PBEsol gives manganese at the magnesium position in Mg2Pt [I4/mcm] (substitution level 1/16) a density of states within about 0.4 eV of the Fermi energy of 0.338 states/eV per atom, a DOS spin polarization near EF of -7.41 %, a net magnetic moment of the simulation cell (spin only) of 4.322 μB and a highest spin moment of any atom of 3.964 μB. PET-OMat-S (machine-learned potential) gives a neutral germanium antisite on the arsenic site (5-fold site) in La2Ir4GeAs3 [P-4m2] (30-atom supercell, referenced to the pure elements) a defect formation enthalpy ΔHf of -0.10 eV. PBEsol+U gives HNiOF [R3m] a calculated largest spacing between adjacent energy levels near the Fermi level of 3.557 eV and a calculated HOMO-LUMO energy gap ΔEHL of 3.557 eV. optPBE-vdW gives the (10-11) surface of Ti2Se3 [R-3c] (slab thickness = 7.8 Å) an E_vac − E_VBM of 5.03 eV. PET-OMat-S (machine-learned potential) gives Rb4PtAs2 [R-3m] a bulk modulus B of 14 GPa. PBEsol predicts that Sc3Cu [Immm] has a V/N of 20.0 A^3/atom. PET-MAD-S 1.6 (machine-learned potential) gives a neutral Cr-on-W antisite (14-fold site) in W8Cr [I4/mmm] (27-atom cell, W-rich) a defect formation enthalpy ΔHf of 0.09 eV. sX-LDA gives the (0 0 1) surface of Mg2PdSn2 [I4_1/amd] (slab thickness = 9.8 Å) (remark: doubtful: it includes the strain energy of another functional's geometry) a surface energy γ of 0.84 J/m². PBEsol predicts that the (0 1 0) surface of Co4PdNi [Amm2] (slab thickness = 3.8 Å) has a total magnetic moment per atom of 1.43 μB per atom. r²SCAN+D3(BJ) predicts that a 2D form of H4NI [P4/nmm] (1L nanosheet) has an energy of cleavage of 0.30 J/m². HSE06 predicts that the (1 1 0) surface of ScAg2Zn [P4mm] (slab thickness = 9.4 Å) (remark: doubtful: it includes the strain energy of another functional's geometry) has a surface energy γ of 0.99 J/m². r²SCAN+SOC gives the (1 1 0) surface of ordered In0.5Ga0.5As0.5Sb0.5 [P4mm] (slab thickness = 16.1 Å) a density of states within about 0.2 eV of the Fermi energy of 0.279 states/eV per atom. MACE-MPA-0 (machine-learned potential) predicts that ordered Ta1.5Nb0.5SnO6 [P1] has a V/N of 13.5 A^3/atom. PBEsol predicts that double perovskite La2ZnPtO6 has a calculated largest spacing between adjacent energy levels near the Fermi level of 1.695 eV and a calculated HOMO-LUMO energy gap ΔEHL of 1.695 eV. Experimentally, LuOBr (P4/nmm) has a volume of 19.73 Å³/atom (293 K, diffraction). r²SCAN+D4 predicts that LuOBr [R-3m] has a V/N of 20.0 A^3/atom. r²SCAN+rVV10 predicts that the (1 0 0) surface of RhNi4 [I4/m] (slab thickness = 8.4 Å) (remark: doubtful: it includes the strain energy of another functional's geometry) has a surface energy γ of 2.92 J/m². PBEsol gives the (1 0 0) surface of FePd6Zn5 [C2/m] (slab thickness = 13.0 Å) a surface energy γ of 1.44 J/m². r²SCAN+rVV10 predicts that TiRuAgAl [I-4m2] has a formation energy per atom of -0.29 eV per atom. PBEsol predicts that lithium at the silver position in RhAgF6 [R-3] (substitution level 1/4) has an energy of substitution of -3.53 eV. WC gives a neutral missing lanthanum atom in LaAuCu4 [F-43m] (24-atom host supercell) a density of states within about 0.4 eV of the Fermi energy of 0.450 states/eV per atom. HSE06 predicts that a neutral missing nitrogen atom (5-fold site) in Ca5TaN4F2 [Amm2] (36-atom supercell, referenced to the pure elements) (remark: doubtful: it includes the strain energy of another functional's geometry) has a defect formation enthalpy ΔHf of 2.95 eV. r2SCAN gives a neutral missing gallium atom in Mn6FeGaN2 [Fm-3m] (40-atom supercell, referenced to the pure elements) a defect formation enthalpy ΔHf of 2.61 eV. HSE06 gives the (0 1 0) surface of WRuCu2Al6 [Amm2] (slab thickness = 4.3 Å) (remark: doubtful) a density of states within about 0.2 eV of the Fermi energy of 0.241 states/eV per atom. DD-RSH-CAM gives a neutral Ca vacancy in Ca4Sb2S [I-42d] (28-atom cell) (remark: doubtful) a net magnetic moment of the simulation cell (spin only) of 0.000 μB.